First-principles data

Li$_{2}$PNO$_{2}$ (Cmc2$_{1}$), neutral nitrogen monovacancy, relative to the pure elements, supercell of 48 atoms
functional: GGA-PBEsol
ΔE$_{f}$: 4.14 eV

NiCuAl (Imm2)
functional: GGA-PBE
V/N: 12.2 A^3/atom

GeBiSbTe4, sheet
functional: LAK
remark: doubtful
IP: 5.03 eV

AgReO4 (I41/a), (001) surface, 14.5 Å film
functional: HSEsol
electron affinity χ: 4.80 eV

TaNb$_{2}$N$_{3}$ (P-6m2), oxygen replacing nitrogen (next to 6 Nb), doped with 3.7% oxygen
functional: r²SCAN
density of states within about 0.4 eV of the Fermi energy: 0.062 states/eV per atom

rocksalt MgS (Fm-3m), (0 0 1) facet, 15.5 Å slab
functional: GGA-PBEsol
mean NN distance: 2.556 Å
slab thickness between the outermost nuclei: 13.11 Å
shortest interatomic distance: 2.496 Å

Mo$_{3}$B (Cmcm), nitrogen replacing boron, 1 of 6 replaced
functional: r²SCAN
density of states within about 0.4 eV of the Fermi energy: 0.611 states/eV per atom

TiSiO$_{4}$ (Cmmm), (0 1 0) facet, 6.4 Å slab
functional: GGA-PBE
electron affinity χ: 6.23 eV

cristobalite-type BPO$_{4}$
functional: GGA-PBEsol
V/N: 10.7 A^3/atom
experimental value: volume 10.38 Å³/atom (diffraction)

Hf2TiSnS8 (Pm)
functional: PBE+D3(BJ)
remark: doubtful: the gap is so narrow that the bands may be inverted
hole conductivity effective mass (directional harmonic mean): 0.629 mₑ

ordered InP$_{0.8}$As$_{0.2}$ (R3m), (11-20) facet, 8.5 Å slab
functional: LDA
electron affinity χ: 4.17 eV

In$_{5}$GaSe$_{6}$, freestanding sheet
functional: GGA-PBEsol
mean NN distance: 2.578 Å
thickness excluding van der Waals radii: 5.245 Å
unit cell dimension a: 6.848 Å
In–neighbour distance averaged over the 4 closest atoms: 2.664 Å
Ga–neighbour distance averaged over the 4 closest atoms: 2.509 Å